HSE06@PBE predicts that a free-standing 2D crystal of TlGaSSe (P3m1) (2 layers) has a calculated smallest direct gap of 0.741 eV.
HSE06@PBE gives the NaBiSSe (112̄0) surface (R3m) (4.1 Å film) a calculated smallest direct gap of 3.061 eV.
PBE0@PBE predicts that H₄NBr phase IV has a calculated smallest direct gap of 6.231 eV.
HSE06@PBE gives zinc-blende SiGe a calculated smallest direct gap of 2.501 eV.
HSE06+D3(BJ) predicts that the γ-copper(I) iodide (1 1 0) surface (10.6 Å film) has a calculated smallest direct gap of 2.943 eV. In the lab, bulk CuI (zincblende, F-43m) shows a band gap of 3.12 eV (4 K, exciton absorption series).
GLLB-SC predicts that a free-standing 2D crystal of lead selenide (PbSe) (Cmcm) (4 layers) has a calculated smallest direct gap of 1.801 eV. Experiment gives bulk PbSe (rocksalt, Fm-3m) a smallest direct gap of 0.29 eV (300 K).
HSE06@PBE gives Cd₃SeTe₂ (Imm2) a calculated smallest direct gap of 1.161 eV.
HSE06@PBE predicts that the (11-20) surface of Al2PAs (P3m1) (11.8 Å film) has a calculated smallest direct gap of 2.311 eV.
DFT-HSE06 predicts that the zinc-blende silicon carbide (1 1 0) surface (18.6 Å film, hydrogen-capped) has a calculated smallest direct gap of 2.552 eV. Experimentally, bulk SiC (cubic, F-43m) has a smallest direct gap of 6.0 eV (300 K).
r2SCAN+D3(BJ) predicts that the LiNbO3-type lithium tantalate (112̄0) surface (5.1 Å film) has a calculated smallest direct gap of 4.457 eV. Measurements on bulk LiTaO3 (R3c) find a smallest direct gap of 4.9 eV (298 K).
DFT (LDA) gives CdZnSSe (Pmc2₁) a calculated smallest direct gap of 0.945 eV. As measured, Cd0.5Zn0.5S0.5Se0.5 (wurtzite, P63mc) has a band gap of 2.45 eV (film, 300 K, optical transmission).
DFT (LDA) predicts that the CdZnTe₂ (112̄0) surface (P3m1) (6.6 Å film) has a calculated smallest direct gap of 1.798 eV.
DFT-PBEsol predicts that the TlAs (1 1 0) surface (F4̄3m) (11.2 Å film) (remark: doubtful: the gap is so narrow that the bands may be crossed or inverted) has a calculated smallest direct gap of 0.076 eV.
PBE0@PBE predicts that the (010) surface of Y2O3 (Pccn) (12.1 Å film) has a calculated smallest direct gap of 4.679 eV. Measurements on bulk Y2O3 (Ia-3) find a band gap of 5.6 eV (approximate).
DFT-PBE predicts that a (0 0 1)-oriented surface of HZO (HfZrO₄) (P2₁) (10.6 Å film) has a calculated smallest direct gap of 2.990 eV.
PBE0@PBE predicts that the MgZnO₂ (112̄0) surface (P3m1) (8.2 Å film) has a calculated smallest direct gap of 4.553 eV. Experiment gives MgZnO2 (alloy, P63mc) a band gap of 4.5 eV (film).